Formula & Symmetry & Case & Functional & Remark & Calculated band gap [eV] & observed \\
\hline
trigonal Al$_{2}$In$_{2}$PSb$_{3}$ & P3m1, trigonal & lattice parameters set to In$_{2}$Ga$_{2}$PSb$_{3}$ values & hybrid DFT (HSE06) & - & 0.26 & - \\
L12 Mn$_{3}$Ge & - & ε$_{biax}$ = +1% in the (001) plane & HSEsol & - & 0.00 & unstrained Mn3Ge (phase not stated): band gap 0 eV (a metal, no gap) \\
hexagonal ZnCdRb$_{2}$Sb$_{2}$ & P-6m2, hexagonal & - & WC & - & 0.00 & - \\
trigonal ordered Sn$_{0.25}$Ge$_{1.75}$C & P3m1, trigonal & +0.5% axial strain in the [11-20] direction & hybrid DFT (HSE06) & - & 0.00 & - \\
rock salt lead selenide & - & ε$_{biax}$ = +0.5% in the (110) plane & hybrid DFT (HSE06) & - & 0.69 & unstrained PbSe (Fm-3m): band gap 0.28 eV (300 K) \\
HgGa2Se4 & P-42m & - & GW (G₀W₀@r2SCAN) & - & 1.73 & HgGa2Se4 (I-4): band gap 1.95 eV \\
M'-yttrium tantalate & - & - & hybrid DFT (HSE06) & - & 5.70 & band gap 5.1 eV (powder, absorption edge and luminescence excitation) \\
orthorhombic SnPb$_{3}$S$_{2}$Se$_{2}$ & Cmmm, orthorhombic & - & mTASK & - & 0.78 & - \\
HfCoNiSi3 & R3m & - & TM & - & 0.00 & - \\
orthorhombic nitrosyl fluoride (NOF) & P2$_{1}$2$_{1}$2$_{1}$, orthorhombic & at a pressure of 3 GPa & HSE06+D3(BJ) & doubtful: the cells may differ in a second way, such as a distortion that only some of them made, so their differences needn't come from the stated change & 4.37 & - \\
K4SeSO6 & P3m1 & - & hybrid DFT (HSE06) & - & 5.76 & - \\
monoclinic B$_{4}$NP$_{2}$As & Cm, monoclinic & - & DFT (r2SCAN) & - & 0.56 & - \\
tetragonal In$_{3}$MgBa & I4mm, tetragonal & - & MS-B86bl & - & 0.00 & - \\
chalcopyrite ZnSiP2 & I-42d & at 2.5 GPa & hybrid DFT (HSE06) & - & 1.96 & ZnSiP2 (chalcopyrite, I-42d) at ambient pressure: band gap 2.1 eV \\
trigonal Si$_{3}$C & P3m1, trigonal & at a pressure of 9 GPa & DFT (PBEsol) & - & 0.00 & - \\
Ni3Sb & P63/mmc & - & HSE12 & - & 0.00 & - \\